First-principles data

Crystal, Symmetry, Case, measured, Method, Remark, Result
PtCaP, "Pmc21, orthorhombic", "neutral Va_Pt center (site 1 of 2), 24 atoms per supercell, pure elements as reference", -, r2SCAN-L, doubtful: it includes the strain energy of another functional's geometry, formation energy 2.3 eV
AlCoMn2, "F-43m, cubic", "W_Mn center (next to 4 Co and 4 Mn), 1 out of 16", -, PBEsol+DMFT, -, largest lasting moment of a d shell in the paramagnet 3.241 μB; largest instantaneous moment of a d shell 3.479 μB
MnCsF4, "P4/n, tetragonal", "neutral Va_Mn center, supercell size: 24 atoms", -, HSE06, -, mean outward shift of the defect site's first shell of neighbours 0.466 Å; largest shift of a host atom 0.501 Å
AlFeMnNb, "F-43m, cubic", "(110) slab, 10.4 Å slab", -, TASK, -, density of states within about 0.2 eV of the Fermi level 0.487 states/eV per atom; spin polarisation near the Fermi level -21.01 %; largest spin moment on one atom 3.720 μB
ordered PbSe0.25Te0.75, "Pm, monoclinic", "Sb_Pb center (site 3 of 4), 1 out of 16", -, LDA, -, theoretical gap between filled and empty levels 0.000 eV
FeMnS2, "P-4m2, tetragonal", "two-dimensional crystal, 4-layer stack", -, rVV10, doubtful, net magnetic moment 0.2 μB/atom
Fe2VTaP2, "Pmn21, orthorhombic", -, -, PET-OMat-S (machine-learned potential), -, bulk modulus 243 GPa
Rh2NdGe2, "I4/mmm, tetragonal", "(100) slab, 4.1 Å slab", -, PBEsol, doubtful, net magnetic moment 0.7 μB/atom
MoW6, "I4/mmm, tetragonal", -, -, OFR2, -, theoretical band gap 0.0 eV
ZrYGe, "P4/nmm, tetragonal", -, -, PET-MAD-S 1.6 (machine-learned potential), -, bulk modulus 76 GPa
Pd2PtGe4, "R-3m, rhombohedral", -, -, PBEsol, -, theoretical band gap 0.0 eV
alpha-AuTi, -, "Co_Ti center, 1 out of 16", -, PBEsol, -, substitution energy 1.6 eV
PdSr3Ba2, "Immm, orthorhombic", -, -, rev-vdW-DF2, -, theoretical band gap 0.0 eV
Fe2B, "I4/mcm, tetragonal", -, "ordered moment = 1.9 μB (tetragonal CuAl2-type, for Fe)", LDA, -, density of states within about 0.4 eV of the Fermi level 0.958 states/eV per atom; spin polarisation near the Fermi level 4.50 %; largest spin moment on one atom 1.397 μB
La5Si2Te, "Fmmm, orthorhombic", -, -, MN15-L, -, density of states within about 0.4 eV of the Fermi level 1.153 states/eV per atom
BiIn2Pd4Zr4Sb, "I-4, tetragonal", -, -, r2SCAN, -, formation energy -0.8 eV/atom